GaAlN$_2$ (No. 59), P = 8 GPa; LDA; volume 8.5 Å³/atom
SrPbCl$_4$ (No. 166), 1/1 superlattice; LDA; volume 26.7 Å³/atom
orthorhombic Sb$_2$Se$_3$, -3% (100) biaxial strain; PET-OMat-S+D3(BJ) (machine-learned potential); volume 25.7 Å³/atom; vs experimental value: unstrained Sb2Se3 (Pnma): volume = 26.92 Å³/atom (diffraction)
HgZnSe$_2$ (No. 26); r2SCAN; volume 25.9 Å³/atom